Calculated properties

* YC6 (space group P6_3/mmc, #194): GGA-PBE density of states within about 0.4 eV of the Fermi level 0.220 states/eV per atom
* TaWAl6 (space group P4/mmm, #123), neutral vacancy on the Ta sublattice, supercell size: 32 atoms: GGA-PBEsol (remark: doubtful) density of states within about 0.4 eV of the Fermi level 0.402 states/eV per atom
* fcc iridium (space group Fm-3m, #225): GGA-PBE density of states within about 0.4 eV of the Fermi level 1.002 states/eV per atom, Drude plasma energy (mean over directions) 10.39 eV, resistivity times mean free path, ρλ (mean over directions) 3.739 10⁻¹⁶ Ω m² [experiment: Ir (Fm-3m): product of resistivity and mean free path 3.8 10⁻¹⁶ Ω m² (film, 295 K, by Fuchs' model, Fuchs-Sondheimer fit of resistivity against thickness)]
* PtInAl (space group F-43m, #216), neutral vacancy on the Pt sublattice, supercell size: 24 atoms: DFT-LDA (remark: doubtful) density of states within about 0.4 eV of the Fermi level 0.427 states/eV per atom